| compound | symmetry | system | expt. | method | remark | result |
|---|---|---|---|---|---|---|
| HgP$_{2}$ | Pna2$_{1}$ | - | - | r2SCAN meta-GGA | - | cell volume per atom 23.1 A^3/atom |
| TiMoInC | P63mc | - | - | PET-OMat-S (machine-learned potential) | - | elastic stiffness c44 92.88 GPa; ν$_{H}$ 0.247; speed of sound (longitudinal, polycrystalline) 5.760 km/s; polycrystalline shear wave velocity 3.338 km/s; Debye temperature from elastic wave velocities 448.9 K |
| EuMg$_{2}$Au | Cmcm | - | - | MACE-MPA-0 (machine-learned potential) | without LO-TO splitting | highest optical phonon frequency at Γ 223 cm^-1 |
| CaAg$_{2}$ | Imma | - | - | r2SCAN meta-GGA | - | N(E) within ~0.2 eV of E$_{F}$ 0.363 states/eV per atom |
| SrAgCuGe$_{2}$ | I$\bar{4}$m2 | - | - | optPBE-vdW | - | N(E) within ~0.2 eV of E$_{F}$ 0.331 states/eV per atom |
| MnReRh$_{4}$Al$_{6}$ | I4/mmm | - | - | DFT (PBEsol) | - | bulk modulus 200 GPa |
| YVS$_{4}$ | P$\bar{1}$ | - | - | PET-OMat-S+D3(BJ) (machine-learned potential) | - | ΔH$_{f}$ -1.33 eV per atom |
| TiAg$_{3}$ | P6$_{3}$/mmc | - | - | PBEsol+SOC | - | net magnetization 0.28 Bohr magnetons per atom |
| Cd$_{2}$Mg$_{2}$SeTe$_{3}$ | P3m1 | +4.5% shear deformation between [1$\bar{1}$00] and [11$\bar{2}$0] | - | rSCAN | - | computed E$_{g}$^dir 1.559 eV |
| MgHf$_{3}$N$_{4}$ | Pm$\bar{3}$m | - | - | r2SCAN meta-GGA | - | ν$_{H}$ 0.204; speed of sound (longitudinal, polycrystalline) 6.818 km/s; polycrystalline shear wave velocity 4.157 km/s; Debye temperature from elastic wave velocities 611.4 K |
| Ga$_{2}$AlAs$_{3}$ | P3m1 | +2.4% isotropic strain within the (0001) plane | - | DFT (PBEsol) | - | lowest zone-centre optic mode frequency (negative when imaginary) 37.85 cm^-1 |
| MgAg$_{2}$SiS$_{4}$ | I$\bar{4}$2m | - | - | SCAN+rVV10 | - | computed E$_{g}$^dir 2.020 eV |
| CuAl2Se4 | I-42m | - | - | HSE06 hybrid DFT | - | cell volume per atom 23.4 A^3/atom |
| PtSi$_{2}$ | Pnnm | - | - | r2SCAN+rVV10 | - | N(E) within ~0.2 eV of E$_{F}$ 0.297 states/eV per atom |
| Mg3Au4Zn | P4/mmm | - | - | HSE06 hybrid DFT | doubtful: it includes the strain energy of another functional's geometry | ΔH$_{f}$ -0.51 eV per atom |
| TiMo$_{2}$ | Cmcm | - | - | SevenNet-0 (machine-learned potential) | - | bulk modulus 197 GPa |
| Hg$_{4}$ZnSSe$_{4}$ | R3m | keeping the Cd$_{4}$ZnSSe$_{4}$ lattice | - | r2SCAN meta-GGA | without LO-TO splitting | highest optical phonon frequency at Γ 265 cm^-1 |
| Sc$_{4}$In$_{2}$AsTe | Cmmm | - | - | r2SCAN meta-GGA | - | lowest zone-centre optic mode frequency (negative when imaginary) 67.29 cm^-1 |
| Al2BP2As | I-4m2 | -1.6% biaxial strain in the (001) plane | - | r2SCAN meta-GGA | - | out-of-plane strain normal to (001) 1.091 % |
| YPdAs | Pnma | - | - | TPSS | doubtful: it includes the strain energy of another functional's geometry | ΔH$_{f}$ -1.24 eV per atom |
| zinc-blende MgSe | - | -1.5% isotropic strain within the (110) plane | unstrained MgSe (zincblende, F-43m): band gap 4.0 eV | HSE06 hybrid DFT | - | computed E$_{g}$^dir 3.633 eV |
| Sc$_{4}$AlGa$_{3}$ | Cm | at 5 GPa | - | SG4 | - | cell volume per atom 18.2 A^3/atom |
| AgCd$_{2}$GaTe$_{4}$ | Pmn2$_{1}$ | - | - | HISS | - | computed E$_{g}$^dir 1.839 eV; harmonic mean of the directional hole effective masses 0.299 m0 |
| antiperovskite Sr3SnO | Pm-3m | - | - | MACE-MPA-0 (machine-learned potential) | - | frequency of the highest optical mode at Γ in the computed cell 287.3 cm^-1 |
| CuZnVO4 | Cmcm | - | - | r2SCAN meta-GGA | - | static dielectric constant 17.5 |
| SiO$_{2}$ | C222$_{1}$ | +3.6% shear deformation between [100] and [010] | unstrained SiO2 (P42/mnm): highest zone-centre phonon 966.2 cm⁻¹ (Raman) | DFT (PBEsol) | without LO-TO splitting | highest optical phonon frequency at Γ 1231 cm^-1 |
| Ag$_{3}$AuS$_{2}$ | R32 | - | - | r2SCAN meta-GGA | - | electron effective mass m* 0.51 m0 |
| Al$_{3}$SbS$_{4}$Se$_{2}$ | Cm | - | - | r2SCAN meta-GGA | without LO-TO splitting | highest optical phonon frequency at Γ 513 cm^-1 |
| CaFeOTe | P2$_{1}$/m | - | - | r2SCAN meta-GGA | - | cell volume per atom 20.4 A^3/atom |
| Na$_{4}$GaBr$_{5}$ | I4/m | - | - | HSE06+BSE | - | E$_{B}$ of the lowest-lying direct exciton 1.210 eV; E$_{opt}$ (first bright exciton) 2.610 eV; n$_{BSE}$(589 nm) 2.345 |
| MoGeO$_{2}$ | C2/m | -2% isotropic strain within the (010) plane | - | HSE06 hybrid DFT | without LO-TO splitting | highest optical phonon frequency at Γ 639 cm^-1 |
| In5GaN4As2 | P1 | - | - | vdW-DF2 | - | N(E) within ~0.4 eV of E$_{F}$ 0.096 states/eV per atom |